DFT results

As measured, EuFe2P2 (I4/mmm) has a band gap of 0 eV (metallic, no gap). Calculations on EuFe2P2 [I4/mmm, #139] with HSE06 yield a calculated band gap Eg of 0.0 eV.
With r²SCAN+rVV10, we obtain for C20H22Cl2CuN2O2 [P-1, #2] a principal EFG component Vzz at the N site of -4.62 ×10²¹ V/m², a N-site field-gradient asymmetry parameter of 0.20, a magnitude of CQ(N) of 2.28 MHz, a maximum nitrogen nuclear quadrupole resonance (NQR) frequency of 1.83 MHz, a principal EFG component Vzz at the Cu site of -3.37 ×10²¹ V/m² and a Cu-site field-gradient asymmetry parameter of 0.95.